DFT results

Task: estimate the PBEsol result for PdPb2 (I4/mcm).
Answer: D(E) averaged from about 0.2 eV below to about 0.2 eV above E_F 0.484 states/eV per atom

Task: estimate the MACE-MPA-0 (machine-learned potential) result for SrNbO2Se (P4/mmm).
Answer: lowest zone-center optical phonon frequency (negative if imaginary) -120.2 cm⁻¹

Q: What does PBEsol give for MnCoAlSn (F-43m)?
A: The net spin moment is 1.07 μB per atom.

Q: What does LDA give for TiCO4 (P6_3mc) (remark: doubtful)?
A: The harmonic mean of the directional hole effective masses is 1.528 mₑ.

Task: estimate the PW91 result for cubic germanium telluride (Fm-3m).
Answer: volume 27.3 Å3/atom
Experimentally, it has a volume of 27.27 Å³/atom (diffraction).

Task: estimate the MACE-MPA-0 (machine-learned potential) result for FePd (P63/mmc).
Answer: Hill shear modulus 62.67 GPa, modulus of elasticity (Hill average) 166.8 GPa, C11 253.0 GPa, C12 142.6 GPa, C13 93.57 GPa and C33 316.3 GPa

Q: What does r2SCAN give for Ca3HfTiO7 (I4mm)?
A: The harmonic mean of the directional hole effective masses is 1.355 mₑ.

Q: What does PET-OMat-S (machine-learned potential) give for B2 NiMn (Pm-3m) (+1% biaxial strain in the (001) plane)?
A: The volume is 12.4 Å3/atom.
Measurements on unstrained NiMn (Pm-3m) find a volume of 13.23 Å³/atom (diffraction).

Task: estimate the PBEsol result for Ba2CuSe3 (P-6) (external pressure of 1.5 GPa) (remark: doubtful: the average over energy may be far from the value at the Fermi level itself, and can even change the other way).
Answer: D(E) averaged from about 0.2 eV below to about 0.2 eV above E_F 0.931 states/eV per atom

Task: estimate the SevenNet-l3i5 (machine-learned potential) result for CdMnS2 (P3m1) (remark: not the ground state).
Answer: volume 24.2 Å3/atom

Task: estimate the HSE06 result for a sheet of CoPd5I2.
Answer: calculated energy band gap 0.00 eV

Task: estimate the PBE+D3(BJ) result for ScSbSeTe2 (P21/m) (-1.5% biaxial strain in the (001) plane).
Answer: harmonic mean of the directional hole effective masses 0.392 mₑ, elastic strain energy 3.262 meV per atom and avg. in-plane stress (+ = tension) -1.218 GPa

Q: What does PBE give for Na2H2SbCl (Pm) (external pressure of 4 GPa)?
A: The electron effective mass m* is 0.13 mₑ.

Q: What does PBEsol give for a sheet of Sb2SeTe2 (+1% uniaxial strain along a shortest lattice vector)?
A: The elastic strain energy is 0.541 meV per atom and the in-plane uniaxial stress (+ tensile, − compressive) is 0.590 N/m.

Task: estimate the PBE result for Nb3Cr2Ga11Al2 (Cmmm).
Answer: max. atomic spin moment m_s 2.270 μ_B

Q: What does PBEsol give for BaSrHfZrO6 (R-3m) (ε_[1-100] = +1%, uniaxial)?
A: The ⟨ε_⊥⟩ is -0.263 %.

Q: What does PET-OMat-S (machine-learned potential) give for W3MoS8 (Pm) (remark: doubtful: it includes the strain energy of another functional's geometry)?
A: The formation energy from the elements is -0.63 eV atom⁻¹.

Q: What does PBEsol give for TiC2O6 (C222) (remark: without LO-TO splitting)?
A: The maximum zone-center phonon frequency (no LO-TO splitting) is 1228 cm⁻¹.

Q: What does LDA give for rock-salt SnS (Fm-3m)?
A: The volume is 22.9 Å3/atom.
Experimentally, SnS (Fm-3m) has a volume of 24.39 Å³/atom (diffraction).

Task: estimate the rev-vdW-DF2 result for AlB7P8 (Pmm2).
Answer: volume 16.9 Å3/atom

Task: estimate the PBE result for RuZrMo4N6 (P3m1).
Answer: volume 10.4 Å3/atom

Task: estimate the PBEsol result for GeSi2N4 (Pm) (external pressure of 4.5 GPa).
Answer: volume 10.9 Å3/atom

Q: What does PBE give for NbSi2 (niobium disilicide) (I4/mmm) (in the unit cell of MoSi2)?
A: The calculated energy band gap is 0.00 eV.
As measured, unstrained NbSi2 (P6222) has a band gap of 0 eV (a metal, no gap).

Q: What does LDA give for GeBi2S2Te2 (I-4m2) (external pressure of 6 GPa)?
A: The volume is 26.1 Å3/atom.

Q: What does PET-OMAD-S (machine-learned potential) give for a sheet of InS (indium monosulfide) (uniaxially strained by +3% along a shortest lattice vector)?
A: The elastic strain energy is 4.066 meV per atom and the in-plane uniaxial stress (+ tensile, − compressive) is 1.371 N/m.

Q: What does rev-vdW-DF2 give for Ga4SeS3 (P-3m1) (P-3m1 configuration, 17% heteroatomic pairs)?
A: The harmonic mean of the directional hole effective masses is 0.317 mₑ.

Task: estimate the r2SCAN result for HfCoPdSi2 (Cmme).
Answer: volume 14.3 Å3/atom

Task: estimate the GFN1-xTB (tight binding) result for hcp iridium (-1% (0001) biaxial strain).
Answer: volume 15.3 Å3/atom
Experimentally, unstrained Ir (Fm-3m) has a volume of 14.15 Å³/atom (diffraction).

Task: estimate the LDA result for VPt2S3Se3 (P3m1) (remark: doubtful: it includes the strain energy of another functional's geometry).
Answer: formation energy from the elements -0.60 eV atom⁻¹

Task: estimate the PBEsol result for hcp rhodium (P6_3/mmc) (external pressure of 3 GPa) (remark: without LO-TO splitting).
Answer: maximum zone-center phonon frequency (no LO-TO splitting) 261 cm⁻¹

Task: estimate the PBE result for Sr2ZrRuO6 (I4/m) (uniaxially strained by +2.4% along [001], zero transverse strain).
Answer: net spin moment 0.20 μB per atom

Q: What does LDA give for CaCd2AsBi (P3m1) (in the unit cell of CaMg2AsBi)?
A: The D(E) averaged from about 0.2 eV below to about 0.2 eV above E_F is 0.043 states/eV per atom.